DFT results

At the r2SCAN+D3(BJ) level, monoclinic NiNb₂S₄Se₂ (space group C2/m, #12) shows a formation energy from the elements of -0.96 eV per atom.
According to DFT-HSE06, orthorhombic Zn₈SeTe₇ (space group Pmm2, #25) has a calculated E_g (direct) of 1.996 eV and a median photon energy hν for optical transitions of 5.435 eV.
According to DFT-PBEsol, Ca4SnTe5 (space group I4/mmm) has an average electron effective mass of 0.13 m₀.
According to DD-PBE0, monoclinic MgSiO₃ (space group P2₁/c, #14) (+3% biaxial strain in the (100) plane, other dimensions held) has a calculated E_g (direct) of 8.393 eV. Experimentally, unstrained MgSiO3 (enstatite, Pbca) has a band gap of 8.8 eV (300 K, normal-incidence specular reflectance).
According to MS2, monoclinic TaNb₂Ni₂Al₇ (space group Cm, #8) has a DOS within ~0.4 eV of E_F of 0.591 states/eV per atom.
At the SevenNet-0 (machine-learned potential) level, tetragonal V₆CrRu (space group P4/mmm, #123) shows an average volume per atom of 13.0 Å^3/atom.
At the DFT-PBEsol level, CoAgSn6 (space group R-3) shows a compression modulus of 66 GPa.
According to r2SCAN+D3(BJ), triclinic C₉H₅N (space group P1̄, #2) (+0.75% biaxial strain in the (001) plane) (remark: doubtful) has a harmonic average of the effective mass of holes over crystal directions of 2.886 m₀.
At the DFT (LDA) level, triclinic C₁₄H₁₂N₂O₄ (space group P1̄, #2) (remark: doubtful) shows a harmonic average of the effective mass of holes over crystal directions of 4.750 m₀.
At the DFT-r2SCAN level, tetragonal Sr₂Au₁₀AlGa (space group P4̄m2, #115) (-1% uniaxial strain along [001]) shows a mean ε_trans of 0.335 %.
According to r2SCAN+D3(BJ), monoclinic C₉H₉ClO₃ (space group P2₁, #4) (at 0.5 GPa) (remark: without LO-TO splitting) has a top zone-centre optical mode of 3225 1/cm.
At the DFT-HSE06 level, rhombohedral Na₄BaAs₂ (space group R3̄m, #166) (+1% biaxial strain in the (10-10) plane) shows an average electron effective mass of 0.12 m₀.
According to HSE03, rhombohedral CrSbF₆ (space group R3̄, #148) has a net magnetic moment μ of 0.38 μB per atom.
According to PET-MAD-S 1.6 (machine-learned potential), cubic Cs₃PoF (space group Pm3̄m, #221) has an average volume per atom of 40.2 Å^3/atom.
According to DFT-PBEsol, LaZn4Ga2 (space group Cmmm) has a compression modulus of 83 GPa.
At the rev-vdW-DF2 level, HfZrVSe6 (space group R3) shows a net magnetic moment μ of 0.13 μB per atom.
At the MACE-MPA-0 (machine-learned potential) level, MgYNi2 (space group P63/mmc) shows a formation energy from the elements of -0.29 eV per atom.
According to MGGAC, tetragonal Sn₅S₄Se (space group I4/m, #87) (on the lattice of Pb5S4Se) has a calculated band-gap energy of 0.00 eV. Experimentally, SnS0.8Se0.2 (alloy, orthorhombic, Pnma) has a smallest direct gap of 1.2 eV (film, UV-Vis transmission).
At the DFT-r2SCAN level, hexagonal MgBi (space group P6₃/mmc, #194) (on the lattice of LiBi) shows a mean nearest-neighbor separation of 2.790 Å and an average of the 8 shortest interatomic distances from the Mg site of 2.849 Å.
At the B3PW91 level, tetragonal YGaH₄F₂ (space group I4/mmm, #139) shows a calculated E_g (direct) of 4.624 eV.
At the PBEsol+DMFT level, tetragonal VAu₃ (space group I4/mmm, #139) (remark: not the ground state) shows a highest long-lived on-site d-electron moment in the paramagnetic (PM) phase of 3.042 Bohr magnetons and a maximum equal-time d-shell moment of 3.278 Bohr magnetons.
At the DFT-HSE06 level, rhombohedral Ti₂GaN (space group R3̄m, #166) shows a calculated band-gap energy of 0.00 eV.
At the BEEF-vdW level, Ruddlesden–Popper Sr₃V₂O₇ (space group I4/mmm, #139) (+3.6% uniaxial strain along [100]) shows a net magnetic moment μ of 0.15 μB per atom.
According to DFT-HSE06, orthorhombic CaCu₂O₃ (space group Pmmn, #59) (+3% uniaxial strain along [100]) has a calculated band-gap energy of 0.00 eV.
At the DFT-PBEsol level, tetragonal Al₂Cu (space group I4/mmm, #139) shows an average volume per atom of 14.3 Å^3/atom. Measurements on Al2Cu (I4/mcm) find a volume of 14.96 Å³/atom (diffraction).
According to DFT-r2SCAN, AuO (space group P21/c) has a calculated band-gap energy of 0.28 eV.
According to DFT-PBEsol, trigonal Au₄Ga₃P₃ (space group P3m1, #156) has a calculated band-gap energy of 0.00 eV.
According to vdW-DF-cx, rhombohedral Li₂HCl (space group R3̄m, #166) (remark: doubtful) has a harmonic average of the effective mass of holes over crystal directions of 0.836 m₀.
According to mBJ, monoclinic MgAg₂MnO₄ (space group P2/m, #10) (-2.25% biaxial strain in the (001) plane) has a maximum site-projected spin moment of 2.572 Bohr magnetons.
According to DFT-PBEsol, tetragonal CsRbK₂Ca₄Bi₄ (space group I4mm, #107) has a formation energy from the elements of -0.73 eV per atom.
At the DFT-r2SCAN level, trigonal Ga₆NP₄As (space group P3m1, #156) shows a VRH shear modulus G of 51.49 GPa, a VRH Young's modulus of 129.9 GPa, a C11 of 159.1 GPa, a C12 of 63.51 GPa, a C13 of 43.18 GPa and a C33 of 197.9 GPa.
According to DFT-HSE06, rhombohedral CdIn₂O₄ (space group R3m, #160) has a density ρ of 6.958 g/cm^3, a mean nearest-neighbor separation of 2.156 Å, a unit-cell edge length a of 6.502 Å, a c-axis lattice parameter of 63.53 Å and an avg. 1NN shell distance (In site) of 2.176 Å. As measured, CdIn2O4 (spinel, Fd-3m) has a density of 6.92 g/cm³ (powder).